Calculated properties

At the GGA-PBEsol level, a 2D sheet of LiSnBr₃ shows an electron affinity of 3.71 eV.
According to r2SCAN+D3(BJ), a 2D sheet of ordered ReS₁.₅Se₀.₅ (P-1) (1 layer) has an electron affinity of 4.49 eV.
According to GGA-PBEsol, the (100) surface of MgLa2SiO6 (I4/m) (5.4 Å film) has an electron affinity of 2.09 eV.
According to r²SCAN, a (100)-oriented AgAlS₂ surface (Pna2₁) (9.9 Å film) has an electron affinity of 3.93 eV.
According to GGA-PBEsol, a (100)-oriented GeSc₂Te₄ surface (I-4m2) (5.9 Å film) has an electron affinity of 4.28 eV.
At the HISS level, a (100)-oriented Li₅CuO₄ surface (P-1) (6.6 Å film) shows an electron affinity of 2.30 eV.
According to mBEEF, a (100)-oriented CdHg₂ZnS₄ surface (I-42m) (14.3 Å film) has an electron affinity of 5.67 eV.
According to LDA, a film, in (001) orientation, of KNaZnSe₂ (about 8 Å thick (on the ordered crystal's own axes)) has an electron affinity of 3.06 eV.
According to GGA-PBEsol, a (001)-oriented BaH₄O₂Br₂ surface (C2/c) (3.8 Å film) has an electron affinity of 1.89 eV.
According to HISS+SOC, a (001)-oriented ScAgTe₂ surface (P-42₁m) (9.1 Å film) has an electron affinity of 3.85 eV.
According to rev-vdW-DF2, a (001)-oriented CaMgS₂ surface (Cmcm) (16.4 Å film) has an electron affinity of 2.43 eV.
According to GGA-PBEsol, the (110) surface of CsKPdH2 (I4mm) (6.0 Å film) has an electron affinity of 1.47 eV.
According to r2SCAN+D3(BJ), a (110)-oriented Y₂ScInN₄ surface (Pmm2) (8.4 Å film) has an electron affinity of 2.88 eV.
According to HSE, a 2D sheet of UO₂Br has an electron affinity of 5.57 eV.
According to HISS, a (100)-oriented ordered Hg₀.₆Zn₀.₄Te surface (I-4m2) (8.9 Å film) has an electron affinity of 3.81 eV.
According to HSE, a (001)-oriented Pb₄SnTe₅ surface (I4/mmm) (16.0 Å film) has an electron affinity of 3.60 eV.
According to HSEsol, the (11-20) surface of InAl3N2P2 (P3m1) (5.3 Å film) has an electron affinity of 3.98 eV.
At the r2SCAN+D3(BJ) level, a 2D sheet of ordered GaTe₀.₅Se₀.₅ (C2/m) (2 layers) shows an electron affinity of 3.92 eV.
When BaO (Fm-3m) is measured, the electron affinity is 0.57 eV (powder, quoted from Tsou and Hensley). According to r²SCAN, a (10-10)-oriented BaO surface (P6₃/mmc) (3.9 Å film) has an electron affinity of 0.81 eV.
According to HSE, a (001)-oriented CsInBr₃ surface (P-1) (8.7 Å film) has an electron affinity of 2.49 eV.
According to LDA, a (110)-oriented LiBaGaP₂ surface (C2/m) (7.6 Å film) has an electron affinity of 3.35 eV.
According to r2SCAN+rVV10, a (100)-oriented ScTaCo₂Bi₂ surface (Pmn2₁) (4.3 Å film) has an electron affinity of 3.86 eV.
At the PBEsol+U level, a (100)-oriented CaHfV₂O₈ surface (I-4m2) (10.5 Å film) shows an electron affinity of 4.42 eV.
At the r2SCAN+rVV10 level, a 2D sheet of CuAsSe₂ (Pnma) (2 layers) shows an electron affinity of 4.63 eV.